Formula; Symmetry; System; Functional; Remark; Result; observed
InAlN2; P3m1; +2% uniaxial strain along [0001], other dimensions held; PET-OMat-S (machine-learned potential); -; frequency of the lowest Γ-point optical mode (negative values denote imaginary frequencies) 146.3 cm^-1; -
orthorhombic AlGaScN₃; Imm2, no. 44; +2% equibiaxial strain in (001); DFT-PBE; -; "longest center-to-vertex distance in the Ga coordination polyhedron 2.240 Å; strain component in the direction normal to (001) -0.775 %"; -
HfTiTaN3; P-3m1; P-3m1 order with 33% unlike pairs; MACE-MPA-0 (machine-learned potential); -; "polycrystalline shear modulus in the Voigt-Reuss-Hill approximation 108.7 GPa; modulus of elasticity (Hill average) 288.7 GPa; highest zone-center phonon frequency of the computed cell 523.9 cm^-1; energy relative to the P3m1 ordering -0.290 meV/atom; ν_H 0.328; polycrystalline longitudinal sound velocity 6.037 km/s"; -
LaRh3B; Pm-3m; +2.25% uniaxial strain along [001]; DFT-PBEsol; -; frequency of the lowest Γ-point optical mode (negative values denote imaginary frequencies) 70.96 cm^-1; -
La2PdSiO6; P4/mmm; -; DFT-PBE; doubtful; DOS within ~0.2 eV of E_F 0.148 states/eV per atom; -
LiCoMnO3; P-1; -; DFT-r2SCAN; -; magnetization M 0.0 μB/atom; -
orthorhombic strontium hafnium oxide; Pnma, no. 62; -; DFT-PBEsol; -; "frequency of the lowest Γ-point optical mode (negative values denote imaginary frequencies) 85.63 cm^-1; mean electronic dielectric constant ε_∞ 4.435; n_avg (long-wavelength limit, mean over directions) 2.106"; -
HfGeO4; Cmmm; -; DFT-PBE; -; formation energy per atom -2.5 eV per atom; -
monoclinic SnGeSb₄Te₈; P2/m, no. 10; [100] axis strained uniaxially by -0.75%; HSE06@PBE; doubtful: the step to a band edge, which was taken from another method's bands, may not hold here; computed energy gap 0.4 eV; -
cubic AlSc₃N₄; Pm-3m, no. 221; -; SevenNet-0 (machine-learned potential); -; average volume per atom 11 Å³ per atom; -
orthorhombic TaHf₂C₃; Immm, no. 71; -; DFT-PBE; -; DOS within ~0.2 eV of E_F 0.224 states/eV per atom; -
cubic AlRu₂Ti; Fm-3m, no. 225; in the unit cell of TiNi₂Al; DFT-r2SCAN; -; "DOS within ~0.2 eV of E_F 0.785 states/eV per atom; average band velocity magnitude at E_F 3.726 10⁵ m/s"; -
InGaSe2; -; sheet, +0.75% biaxial strain in its plane; DFT-PBE; -; computed energy gap 1.3 eV; -
NbMo3S6Se2; Pm; -; PBE+D3(BJ); -; average volume per atom 18 Å³ per atom; -
RuGa; Pm-3m; on the lattice of RuSi; SevenNet-l3i5 (machine-learned potential); -; "polycrystalline longitudinal sound velocity 5.713 km/s; polycrystalline transverse sound velocity 2.500 km/s; Debye temperature from elastic constants 360.2 K"; -
trigonal Mg₂SrN₂; P-3m1, no. 164; -; DFT-PBE; -; "D_calc 3.717 g cm⁻³; mean nearest-neighbour (NN) spacing 2.294 Å; cell length a 3.639 Å; unit-cell parameter c 6.397 Å; ⟨d_NN⟩ (N site, 4-fold coordination) 2.194 Å"; a = 3.622, c = 6.359 Å